1. tetragonal C2 Ca1 Fe2 (space group I4/mmm), pressure: 2 GPa: LDA theoretical VBM–CBM gap 0.0 eV
2. Zr4Ni5Ag3Sn4 (space group P-43m): HSE06 theoretical VBM–CBM gap 0.0 eV
3. triclinic Ge1 O8 Pb5 (space group P-1): rev-vdW-DF2 theoretical VBM–CBM gap 2.1 eV
4. orthorhombic Co2 O4 Pd1 Si1 (space group Fmm2): r2SCAN theoretical VBM–CBM gap 0.4 eV
5. B2 PbTe, pressure: 3 GPa: LDA theoretical VBM–CBM gap 0.0 eV; vs experiment: PbTe (rock salt, Fm-3m) at ambient pressure: band gap = 0.19 eV (4 K, earlier experiment)
6. monoclinic C1 Fe2 Ge2 Y2 (space group C2/m): r2SCAN theoretical VBM–CBM gap 0.0 eV
7. L10 NiFe (space group P4/mmm), [001]–[100] shear strain: +3.38%: HSE06 theoretical VBM–CBM gap 0.0 eV
8. tetragonal Al2 Mg1 Si1 Zn1 (space group I4mm), +3% [110] uniaxial strain: vdW-DF2 theoretical VBM–CBM gap 0.0 eV
9. MnPdSb4 (space group P2/m), spins up-down-up-down: HSE06 theoretical VBM–CBM gap 0.0 eV
10. Fe2Pd5Ni3 (space group C2/m): PBEsol theoretical VBM–CBM gap 0.0 eV
11. trigonal Cd1 Pb5 S6 (space group P-3m1), pressure: 2 GPa: PBE0-1/3 theoretical VBM–CBM gap 1.8 eV
12. monoclinic Si4 Ta2 Ti3 (space group P2_1/c): MS-PBEl theoretical VBM–CBM gap 0.0 eV
13. rhombohedral Bi1 Fe1 Ga2 O6 (space group R3), at the lattice parameters of BiIn2FeO6: HSE06 (remark: doubtful: two programs disagree under PBEsol) theoretical VBM–CBM gap 2.5 eV
14. Ba6SSe3Te2 (space group C2/m), -1.6% biaxial strain in the (100) plane: PBEsol theoretical VBM–CBM gap 1.4 eV
15. Sc2Ga4AlInO12 (space group C2), +2% uniaxial strain along [100], other dimensions held: GLLB-SC theoretical VBM–CBM gap 5.1 eV
16. MoWO6 (space group P4mm), -2.4% uniaxial strain along [110]: GW (G₀W₀@PBE) theoretical VBM–CBM gap 0.9 eV
17. triclinic C18H14O2S2 (space group P-1): HSE06+D3(BJ) theoretical VBM–CBM gap 1.5 eV
18. tetragonal O2 Rb5 Rh1 Se1 (space group P4/mmm): PBEsol theoretical VBM–CBM gap 0.9 eV
19. triclinic C11H7AuIN (space group P-1), pressure: 2 GPa: HSE03 theoretical VBM–CBM gap 3.0 eV
20. tetragonal F6 Mg1 Mn1 Rb2 (space group P4/mmm): r2SCAN (remark: not the ground state) theoretical VBM–CBM gap 3.4 eV
21. cubic Al1 Co1 Ir1 (space group F-43m), ↑↑ spin arrangement: LDA theoretical VBM–CBM gap 0.0 eV
22. rhombohedral Ag5 Pt3 (space group R-3m): HSE06 theoretical VBM–CBM gap 0.0 eV
23. rhombohedral Br3 Cs1 In1 (space group R-3): HSE06 theoretical VBM–CBM gap 1.2 eV
24. orthorhombic Co1 Sc2 Ta1 (space group Imm2): HSE06 theoretical VBM–CBM gap 0.0 eV